DFT results

Within r2SCAN+SOC, Cd5Sn3Se8 in R-3m (-3% biaxial strain in the (0001) plane) is found to have a density of states within about 0.4 eV of the Fermi energy of 0.137 states/eV per atom. Within HSE06, Ti3GeTe8 in P2 is found to have a density of states within about 0.4 eV of the Fermi energy of 0.468 states/eV per atom. Within vdW-DF3-opt2, Ca2LaYZn2 in Pm is found to have a density of states within about 0.4 eV of the Fermi energy of 1.033 states/eV per atom. Experiment gives FeAl (Pm-3m) an ordered moment of 0 μB (for Fe). B2 FeAl was studied in r²SCAN, where its density of states within about 0.4 eV of the Fermi energy equals 1.030 states/eV per atom, its spin polarization P close to the Fermi level equals -79.50 % and its maximum spin magnetic moment on a single atom equals 0.855 Bohr magnetons. CoIn4 in I4/mmm was studied in LDA (VWN), where its density of states within about 0.4 eV of the Fermi energy equals 0.780 states/eV per atom. Within PBEsol, Zr4GeSi in I422 is found to have a density of states within about 0.4 eV of the Fermi energy of 0.588 states/eV per atom and an ω_max(Γ) of the simulation cell of 326.3 cm-1. CsRbO2Cl in Cm was studied in HSE06 (remark: doubtful: the average over energy may be far from the value at the Fermi level itself, and can even change the other way), where its density of states within about 0.4 eV of the Fermi energy equals 0.542 states/eV per atom. Nb2NiAl3 in P63/mmc was studied in PBEsol, where its density of states within about 0.4 eV of the Fermi energy equals 0.485 states/eV per atom, its isotropic shear modulus μ (Hill approximation) equals 113.3 GPa, its VRH Young's modulus equals 277.4 GPa, its C11 equals 316.8 GPa, its C12 equals 70.63 GPa and its C13 equals 106.0 GPa. MgSc2In in C2/m was studied in LAK, where its density of states within about 0.4 eV of the Fermi energy equals 0.741 states/eV per atom. Within r²SCAN, Hf5VPd4 in Cmmm is found to have a density of states within about 0.4 eV of the Fermi energy of 0.606 states/eV per atom, a spin polarization P close to the Fermi level of -14.16 %, an ω_max(Γ) of the simulation cell of 206.4 cm-1 and a maximum spin magnetic moment on a single atom of 2.522 Bohr magnetons. Within r²SCAN, Ti6TaAlC4 in P-6m2 is found to have a density of states within about 0.4 eV of the Fermi energy of 0.452 states/eV per atom. WHfSe3Te in P3m1 (on the lattice of WTiSe3Te) was studied in r2SCAN+rVV10, where its density of states within about 0.4 eV of the Fermi energy equals 0.349 states/eV per atom.